DFT results

GeSiO4 (#113) / HSEsol / computed band gap 4.55 eV
ZnCdP2S6, free-standing 2D crystal / HSE06 / computed band gap 3.21 eV
Ta2V2Se3STe4, sheet / PBE / computed band gap 0.00 eV
Ba3Hf2TiO9 (#164) / PW91 / computed band gap 2.56 eV
B3 AlP / PBEsol / computed band gap 1.45 eV; vs experiment: band gap 2.45 eV (zincblende, 298 K, indirect)
BiIr2NbS8 (#31), (001)-plane biaxial strain: +2% / optB88-vdW / computed band gap 0.00 eV
MoTaC2 (#164) / PBE / computed band gap 0.00 eV
CrSBr, free-standing 2D crystal, +2.4% in-plane uniaxial strain perpendicular to the shortest lattice vector / r²SCAN / computed band gap 0.94 eV
SnSiO4 (#12), (100)-plane biaxial strain: -2% / LDA / computed band gap 2.51 eV
Ga8Se7S (#156), (0001)-plane biaxial strain: -0.5% / PBE+D3(BJ) / computed band gap 0.92 eV
SrAl2TiO6 (#44), -3% (010) biaxial strain, out-of-plane dimension fixed / PBE / computed band gap 2.13 eV
NiO (#225), (001)-plane biaxial strain: +1.2% / WC (remark: not the ground state) / computed band gap 0.00 eV; vs experiment: unstrained NiO (rocksalt, Fm-3m): band gap 3.8 eV (reflectance)
Ga3As2Sb (#119), at the lattice parameters of In3As2Sb / MS2 / computed band gap 0.00 eV
rhombohedral BaTiO3, (0001)-plane biaxial strain: -1.6% / HSE06 / computed band gap 3.92 eV; vs experiment: unstrained BaTiO3 (perovskite, P4mm): band gap 3.3 eV (approximate)
Cd2ZnSeTe2 (#44), (100)-plane biaxial strain: +1% / PBE / computed band gap 0.38 eV
ZnO (#136) / HSE06@PBE / computed band gap 2.54 eV; vs experiment: ZnO (P63mc): band gap 3.24 eV (powder, diffuse reflectance)
GaAl2Sb3 (#156) / PBE / computed band gap 0.43 eV
Al2SnO5 (#62) / HSE06 / computed band gap 4.37 eV
wurtzite AlAs (P63mc), -3% biaxial strain in the (0001) plane / PBE+D2 / computed band gap 1.41 eV; vs experiment: unstrained AlAs (F-43m): band gap 2.16 eV
Ga2AlP3 (#119) / HSE06@PBE / computed band gap 2.26 eV
MgCuO2 (P4/nmm) / rev-vdW-DF2 / computed band gap 0.00 eV
YTaS4 (#115) / HSEsol (remark: doubtful: the step to a band edge, which was taken from another method's bands, may not hold here) / computed band gap 0.25 eV
GeSb2S2Te2, sheet / LDA / computed band gap 0.22 eV
Ag2Se (#19), (001)-plane biaxial strain: -1.5% / r²SCAN / computed band gap 0.00 eV; vs experiment: unstrained Ag2Se (orthorhombic, P212121): band gap 0.15 eV
GaB2N2P (#156), P = 5 GPa / GW (G₀W₀@PBE) / computed band gap 1.44 eV
ScCoSi (#62) / r²SCAN / computed band gap 0.00 eV
GaS (#166), uniaxial ε_[1-100] = -3%, ε⊥ = 0 / PBE+D3(BJ) / computed band gap 1.49 eV; vs experiment: GaS (3-layer polytype, R-3m): band gap 2.55 eV (film, room-temperature photoluminescence)
zinc-blende ZnS (F-43m) / GW (G₀W₀@PBE) / computed band gap 3.37 eV; vs experiment: band gap 3.8 eV (zincblende, direct)
Li2Co3SbO8 (#166) / HSE06 / computed band gap 3.80 eV
ZrC2 (#141) / PBE / computed band gap 0.00 eV
tetragonal Nb5Ge3, (001)-plane biaxial strain: -1% / PBE / computed band gap 0.00 eV; vs experiment: unstrained Nb5Ge3 (I4/mcm): band gap 0 eV (a metal, no gap)
2H-CuInO2 (#194) / HSE06 / computed band gap 1.70 eV